First-principles data

PW91 predicts that HfNbSi₄ [Amm2] has a density of states within about 0.2 eV of the Fermi level of 0.445 states/eV per atom.

RPBE gives SrCu2O3 [Cmmm] (-3% biaxial strain in the (001) plane, other dimensions held) a density of states within about 0.2 eV of the Fermi level of 0.317 states/eV per atom, an energy relative to the unstrained cell of 30.43 meV/atom and a mean in-plane stress, positive in tension of -12.13 GPa.

r2SCAN gives Ni₄Bi₃Sb [P6̄m2] a density of states within about 0.2 eV of the Fermi level of 0.585 states/eV per atom.

PBE gives gamma-MoC [P6̄m2] (at 12 GPa) a density of states within about 0.2 eV of the Fermi level of 0.209 states/eV per atom, a mean Fermi velocity of 5.698 10⁵ m/s, a Drude plasma energy (mean over directions) of 4.302 eV, a Drude plasma energy (in the basal plane) of 4.458 eV, a Drude plasma energy (along c) of 3.972 eV and a resistivity times mean free path, ρλ (mean over directions) of 16.13 10⁻¹⁶ Ω m².

r2SCAN gives Co₃PdMn₂ [P3m1] a density of states within about 0.2 eV of the Fermi level of 0.890 states/eV per atom, a spin polarisation near the Fermi level of -24.69 % and a largest spin moment on one atom of 2.311 μB.

PBE gives HfNb₂TiC₄ [C2/m] a density of states within about 0.2 eV of the Fermi level of 0.317 states/eV per atom.

PBE gives V₃Ir [Pm3̄n] (on the lattice of Ti3Ir) (remark: doubtful) a density of states within about 0.2 eV of the Fermi level of 0.745 states/eV per atom.

optB88-vdW predicts that WTi₃Si₄ [Pmm2] has a density of states within about 0.2 eV of the Fermi level of 0.510 states/eV per atom.

PBE gives Ru7Rh3 [P3m1] a density of states within about 0.2 eV of the Fermi level of 0.969 states/eV per atom.

PBEsol predicts that NiAg [Cmmm] (remark: doubtful) has a density of states within about 0.2 eV of the Fermi level of 1.014 states/eV per atom and a spin polarisation near the Fermi level of -41.79 %.

PBE predicts that rocksalt AlAs (+3% biaxial strain in the (001) plane, other dimensions held) has a density of states within about 0.2 eV of the Fermi level of 0.431 states/eV per atom, a mean Fermi velocity of 7.190 10⁵ m/s, an energy relative to the unstrained cell of 19.90 meV/atom and a mean in-plane stress, positive in tension of 5.032 GPa.

vdW-DF-C09 gives C54-TiSi₂ (+1% uniaxial strain along [001]) a density of states within about 0.2 eV of the Fermi level of 0.376 states/eV per atom.

RPBE gives Sc₃TiN₄ [Pm3̄m] (on the lattice of YSc3N4) a density of states within about 0.2 eV of the Fermi level of 0.206 states/eV per atom and a largest spin moment on one atom of 0.000 μB.

PBEsol predicts that CuSbCl₂I₂ [P3m1] has a density of states within about 0.2 eV of the Fermi level of 0.604 states/eV per atom.

PBE predicts that Pb₄C₃Ge [P4̄3m] (-0.75% uniaxial strain along [110]) has a density of states within about 0.2 eV of the Fermi level of 0.202 states/eV per atom, an energy relative to the unstrained cell of 0.393 meV/atom and a uniaxial stress, positive in tension of -0.666 GPa.

SCAN predicts that Ru₃Co [Imm2] (+3% uniaxial strain along [010]) has a density of states within about 0.2 eV of the Fermi level of 0.967 states/eV per atom, a mean Fermi velocity of 4.185 10⁵ m/s, a spin polarisation near the Fermi level of 0.37 % and a largest spin moment on one atom of 1.464 μB.

WC predicts that WCrB₈ [C2/m] has a density of states within about 0.2 eV of the Fermi level of 0.108 states/eV per atom.

PBEsol predicts that Bi₂SbTe₃ [P3̄m1] (-1.6% biaxial strain in the (0001) plane) has a density of states within about 0.2 eV of the Fermi level of 0.601 states/eV per atom, an energy relative to the unstrained cell of 2.817 meV/atom and a mean in-plane stress, positive in tension of -0.799 GPa.

WC predicts that SrRuO3 [I4/mcm] has a density of states within about 0.2 eV of the Fermi level of 0.533 states/eV per atom, a spin polarisation near the Fermi level of -19.39 % and a largest spin moment on one atom of 1.057 μB. In experiments on SrRuO3 (Pnma), the ordered moment is 1.4 μB (for Ru, at a low temperature, by neutron diffraction, on a powder).

PBE gives CuZnO₂ [P4̄m2] (+3% biaxial strain in the (001) plane) a density of states within about 0.2 eV of the Fermi level of 0.666 states/eV per atom.

r2SCAN predicts that an isolated sheet of TaSe₂ has a density of states within about 0.2 eV of the Fermi level of 0.570 states/eV per atom and a mean in-plane Young's modulus of the sheet of 82.09 N/m.

PBE gives Hg₂PCl [R3m] a density of states within about 0.2 eV of the Fermi level of 0.152 states/eV per atom and a mean Fermi velocity of 3.751 10⁵ m/s.

r2SCAN gives MoPtNi [Imm2] a density of states within about 0.2 eV of the Fermi level of 0.629 states/eV per atom and a mean Fermi velocity of 4.412 10⁵ m/s.

PBEsol predicts that Ag₂Al₃ [P3̄m1] (-4.5% uniaxial strain along [0001]) has a density of states within about 0.2 eV of the Fermi level of 0.333 states/eV per atom.